Simulation summary

AgGa2S3Br (space group Cm, No. 8); PBEsol; volume 23.4 Å³ per atom
PbSiN2 (space group I-42d, No. 122); HSE12; volume 13.4 Å³ per atom
CrIr (space group P4/mmm); MACE-MPA-0 (machine-learned potential); volume 13.3 Å³ per atom
Ta (space group Fd-3m, No. 227); LDA; volume 17.8 Å³ per atom; vs measured: Ta (P-421m): volume 18.34 Å³/atom (diffraction)
Rb2TlAs (space group Amm2, No. 38); SevenNet-0 (machine-learned potential); volume 41.6 Å³ per atom
CsRb2ReO4 (space group I-4, No. 82), uniaxial strain ∥ [110]: -2.4%; PBEsol; volume 21.7 Å³ per atom
SrLa2Zn3Ag3 (space group P-62m); PET-OMat-S (machine-learned potential); volume 24.8 Å³ per atom
Ta4OsFe3 (space group P4/mmm); HSE06 (remark: doubtful); volume 15.3 Å³ per atom
ordered LiHf0.5Zr1.5N3 (space group Cm, No. 8), external pressure of 4 GPa; r2SCAN; volume 11.4 Å³ per atom
GaAl5P6 (space group P31m), -0.5% uniaxial strain along [11-20]; GFN1-xTB (tight binding); volume 21.5 Å³ per atom
Co4Pd3Ni3 (space group P3m1, No. 156), uniaxial strain ∥ [11-20]: -1%; EAM (force field); volume 12.4 Å³ per atom
AgCu7 (space group Fm-3m, No. 225); WC; volume 12.1 Å³ per atom
YCu2O4 (space group I41/a); SevenNet-0 (machine-learned potential); volume 11.2 Å³ per atom
MgCoNi3O8 (space group R-3m, No. 166), under biaxial strain of +3% in the (11-20) plane; HSE06; volume 10.5 Å³ per atom
ordered Mg0.5Zn0.5LaGe (space group Immm, No. 71); PET-MAD-S 1.6 (machine-learned potential); volume 24.1 Å³ per atom
Mn8Sn (space group I4/mmm, No. 139); PET-OMat-S (machine-learned potential); volume 11.9 Å³ per atom
Tl2MnSiTe4 (space group I-42m, No. 121); PBEsol; volume 29.3 Å³ per atom
Fe4ZnGaN2 (space group P-6m2, No. 187); PET-OMat-S (machine-learned potential) (remark: doubtful: it relaxed to a cell whose proportions differ from the given one's by over 8%); volume 10.8 Å³ per atom
Mo2As3 (space group C2/m, No. 12), under biaxial strain of +0.8% in the (001) plane; PET-MAD-S 1.6 (machine-learned potential); volume 18.0 Å³ per atom
Ta5WRu6 (space group Immm, No. 71); SevenNet-l3i5 (machine-learned potential); volume 16.1 Å³ per atom
Hf4Zn2Ga5 (space group P2/m, No. 10); HSE06; volume 17.6 Å³ per atom
double perovskite Ba2UZnO6, under biaxial strain of +1.5% in the (001) plane; SevenNet-0 (machine-learned potential); volume 15.5 Å³ per atom
Y4P3Bi (space group Cmmm, No. 65); PET-OMat-S (machine-learned potential); volume 24.9 Å³ per atom
BaSrRhH5 (space group Imm2, No. 44), uniaxial strain ∥ [100]: +1.2%; vdW-DF-cx; volume 14.6 Å³ per atom
Cr2TaMoC4 (space group Pmm2, No. 25), Pmm2 configuration, 22% heteroatomic pairs; r2SCAN; volume 9.7 Å³ per atom
SrCuBi (space group P4/nmm, No. 129); SevenNet-0 (machine-learned potential); volume 28.0 Å³ per atom
ordered Cs0.5K0.5GeH3 (space group Pm, No. 6); PET-OMat-S (machine-learned potential); volume 20.3 Å³ per atom
WAu3 (space group Pmmn, No. 59), uniaxial strain ∥ [010]: +0.75%; BLYP; volume 18.3 Å³ per atom
LaYO3 (space group Imma), +1% biaxial strain in the (100) plane; PBEsol; volume 15.3 Å³ per atom
Fe5Zn4Si (space group P4/mmm, No. 123); PET-OMat-S (machine-learned potential); volume 12.3 Å³ per atom
Cu2ZnGeS4 (space group Pmn21), at 12 GPa; PBEsol; volume 16.3 Å³ per atom
Nb4Co3 (space group P6/mmm, No. 191); PBEsol; volume 14.1 Å³ per atom